DFT results

crystal, space group, case, theory, remark, result, measured
PdNiGe2, P21/m, -, MACE-MPA-0 (machine-learned potential), -, bulk modulus 114 GPa, -
(11-20)-oriented Co4PtNi2 surface, R3m, 6.4 Å thick, EV93, -, calculated band gap 0.00 eV, -
Ag3PTe4, Pmn21, "(100) surface, 13.0 Å film", HSE06, -, calculated smallest direct gap 1.393 eV, -
(010)-oriented AuAsTe surface, Cm, 4.0 Å thick, HSE03+SOC, -, work function 3.91 eV, -
NiAs-type aluminium arsenide, -, "Cl_As, on 1 of 18 sublattice sites", HISS, -, density of states within about 0.4 eV of the Fermi level 0.101 states/eV per atom, -
Ti3Mo2Pt, P4/mmm, "(110) surface, 6.7 Å film", HSE06, -, density of states within about 0.2 eV of the Fermi level 0.797 states/eV per atom, -
MoMnIr2, P4/mmm, "neutral O interstitial, 32-atom cell", PBEsol, -, largest shift of a host atom 0.224 Å, -
KNaPtAs2, Cmcm, -, r2SCAN+rVV10, -, calculated band gap 0.60 eV, -
alpha-trisilicon tetranitride, P31c, "Ag_Si (site 1 of 2), on 1 of 24 sublattice sites", HSE06, -, calculated widest gap near the Fermi level 3.710 eV; calculated gap between filled and empty levels 1.305 eV; net spin moment of the cell 1 μB; largest spin moment on one atom 0.330 μB, "undoped Si3N4 (P31c): optical gap 5.6 eV (powder, diffuse reflectance edge)"
MnPt2Sn4, R-3m, -, PBEsol, -, net moment 0.49 μB per atom, -
titanium(II) chloride (TiCl2), R3m, -, r2SCAN+rVV10, -, volume 19.1 Å³ per atom, -
KTl, Cmce, "V_K^{0} (next to 6 K and 4 Tl), calculated in a cell of 24 atoms", ωB97X, doubtful, calculated widest gap near the Fermi level 2.965 eV; calculated gap between filled and empty levels 2.965 eV, -
(0001)-oriented CdPbO3 surface, R-3, 10.0 Å thick, HSE06, -, calculated smallest direct gap 1.809 eV, -
LaAu4ZnAl2, R-3m, "V_Al^{0}, calculated in a cell of 32 atoms", PBEsol, -, density of states within about 0.4 eV of the Fermi level 0.395 states/eV per atom, -
Pd7In3, C2/m, -, MACE-MPA-0 (machine-learned potential), -, volume 16.9 Å³ per atom, -
BaSrF2, -, "(11-20)-oriented slab, ca. 9 Å thick, in the ordered crystal's own setting", rev-vdW-DF2, -, density of states within about 0.2 eV of the Fermi level 0.279 states/eV per atom, -
KZnP, -, "(11-20)-oriented slab, around 8 Å in thickness", N12-SX, -, ionization potential 4.12 eV, -
(110)-oriented inverse Heusler Fe2CoSi surface, F-43m, 3.9 Å thick, HSE06, -, work function 4.68 eV, -
(010)-oriented Mo2SiGe3 surface, Cm, 4.9 Å thick, MACE-MPA-0 (machine-learned potential), -, surface energy 1.84 J/m², -
WMo3Se2Te6, Cm, "Se_Te^{0} (site 4 of 6), vs. pure elements, 24 atoms/cell", r2SCAN+rVV10, -, defect formation energy -0.63 eV, -
Ga2Al3P5, Cm, "O_P (site 5 of 5), on 1 of 15 sublattice sites", PBEsol, "doubtful: the moment doesn't fit the electron count, so bands are partly filled on this k-mesh", net spin moment of the cell 0.875 μB; largest spin moment on one atom 0.151 μB, -
(100)-oriented Sc2V3O8 surface, C2/m, 14.9 Å thick, PBEsol, -, surface energy 1.61 J/m², -
Ba2SnGe, P21/m, "neutral Ba vacancy (next to 8 Ba, 3 Ge and 4 Sn), 32-atom cell", r²SCAN, -, density of states within about 0.4 eV of the Fermi level 0.317 states/eV per atom, -
Ni2InSn2, Pmmn, -, PBEsol, -, calculated band gap 0.00 eV, -
Zr2TiTe6, -, "V_Te^{0} (next to 2 Ti and 1 Zr) in a sheet, calculated in a cell of 27 atoms", r2SCAN+SOC, -, density of states within about 0.4 eV of the Fermi level 0.476 states/eV per atom, -
(100)-oriented In2GaP2As surface, I-4m2, 4.1 Å thick, LDA, doubtful: it includes the strain energy of another functional's geometry, surface energy 0.67 J/m², -
Mg3PdZn, -, "(110) film, about 9 Å thick (on the ordered crystal's own axes), with Al for the outermost Mg", r²SCAN, -, work function 3.94 eV, -
In2AsSb, P1, "neutral Sb vacancy (site 1 of 2), 32-atom cell", r²SCAN, -, calculated gap between filled and empty levels 0.000 eV, -
ScBi2S4Cl, C2/m, "(010) surface, 3.9 Å film", HISS, -, ionization potential 7.65 eV, -
(100)-oriented La2Ag2O5 surface, C2/m, 12.3 Å thick, r²SCAN, -, density of states within about 0.2 eV of the Fermi level 0.271 states/eV per atom, -
MgMoPd6, P4/mmm, "Cu_Pd (next to 4 Mo and 8 Pd), on 1 of 24 sublattice sites", r²SCAN, -, lattice constant a 3.912 Å; lattice constant c 7.807 Å; mean distance from the doped site to its 12 nearest neighbours 2.707 Å; change in volume per atom -0.403 %, -
half-Heusler TiCoAs, -, -, r²SCAN, -, bulk modulus 178 GPa, -